First-principles data

MACE-MPA-0 (machine-learned potential) predicts that Ir₅Ni [P4/mmm] has an average volume per atom of 13.9 Å³ per atom. DFT (PBEsol) gives Zn₄Cu₃ [I4/mmm] (-3% uniaxial strain parallel to [110]) an average volume per atom of 12.5 Å³ per atom. PET-MAD-S 1.6 (machine-learned potential) predicts that Sn4Ge2Se3Te3 [P2/m] has an average volume per atom of 28.0 Å³ per atom. hybrid DFT (HSE06) gives Cu₄MnTe₄ [I-42m] an average volume per atom of 23.9 Å³ per atom. DFT (PBEsol) gives TaW₇ [Immm] an average volume per atom of 15.9 Å³ per atom. PET-OMat-S (machine-learned potential) gives Ce₂Pt₄ZnSn₃ [P-4m2] an average volume per atom of 22.1 Å³ per atom. PET-OMat-S (machine-learned potential) predicts that W2Fe3Sb [P63/mmc] has an average volume per atom of 13.8 Å³ per atom. HSE06+D3 gives carbon disulfide [P4₂/mnm] an average volume per atom of 31.0 Å³ per atom. vdW-DF2 predicts that TiW₅Al₂ [P-4m2] has an average volume per atom of 16.5 Å³ per atom. hybrid DFT (HSE06) predicts that Hf2PtSi2 [C2/m] has an average volume per atom of 16.6 Å³ per atom. DFT (r2SCAN) predicts that rock-salt GeC [Fm-3m] has an average volume per atom of 10.3 Å³ per atom. DFT (PBEsol) predicts that ScTiNi4Al2 [P-6m2] has an average volume per atom of 13.5 Å³ per atom. DFT (r2SCAN) predicts that Ru3IrGa4 [R-3m] has an average volume per atom of 13.6 Å³ per atom. DFT (PBEsol) predicts that AgGa₆Sn [Amm2] has an average volume per atom of 18.7 Å³ per atom. hybrid DFT (HSE06) gives Au8Zn2Mg [C2/m] an average volume per atom of 16.9 Å³ per atom. MACE-MPA-0 (machine-learned potential) predicts that AlB₂Sb₃ [P6₃mc] has an average volume per atom of 21.7 Å³ per atom. DFT (PBEsol) gives GaAl₅P₄As₂ [Cm] ((001) biaxial strain, ε = -2%) an average volume per atom of 20.7 Å³ per atom. r2SCAN+D3(BJ) predicts that C₆H₄F₄Br₂P₂ [P-1] has an average volume per atom of 15.6 Å³ per atom. PET-OMat-S (machine-learned potential) predicts that Ti₄RuCo₄Ni [P4/mmm] ((001) biaxial strain, ε = +1.5%) has an average volume per atom of 13.2 Å³ per atom. DFT (PBEsol) predicts that TiPt₂Al [P4/mmm] has an average volume per atom of 14.6 Å³ per atom. DFT (r2SCAN) gives La₃Ir₇Pd₂ [R-3m] an average volume per atom of 18.5 Å³ per atom. PET-OMat-S (machine-learned potential) predicts that V3Hf3GeSi2 [P-62m] has an average volume per atom of 16.8 Å³ per atom. hybrid DFT (HSE06) predicts that SrTlO₆Br [P312] (remark: doubtful: two programs disagree under PBEsol) has an average volume per atom of 14.5 Å³ per atom. rev-vdW-DF2 gives VMo₃S₇Te [P3m1] an average volume per atom of 18.4 Å³ per atom. DFT (PBEsol) gives TiMo₄Al [C2/m] an average volume per atom of 15.3 Å³ per atom. GFN1-xTB (tight binding) predicts that ordered Zr₀.₂₅Ti₀.₇₅Se₃ [Cm] (+0.5% uniaxial strain parallel to [100]) has an average volume per atom of 19.0 Å³ per atom. hybrid DFT (HSE06) predicts that La₂Zn₅Ga₃ [P-4m2] has an average volume per atom of 20.0 Å³ per atom. DFT (r2SCAN) predicts that Mo₅Ag₃ [C2/m] has an average volume per atom of 16.2 Å³ per atom. LAK gives LaYAl2O6 [Imm2] (at 9 GPa) an average volume per atom of 10.3 Å³ per atom. DFT (r2SCAN) gives ZrGeSi₄N₈ [I-4] an average volume per atom of 10.7 Å³ per atom. DFT (PBEsol) gives Ba₂Ag₃Se₂P₂ [I4/mmm] an average volume per atom of 24.6 Å³ per atom. DFT (PBEsol) predicts that BaCoO₂ [Cmme] ((010) biaxial strain, ε = -0.75%) has an average volume per atom of 14.0 Å³ per atom. Experimentally, unstrained BaCoO2 (P3121) has a volume of 16.62 Å³/atom (diffraction).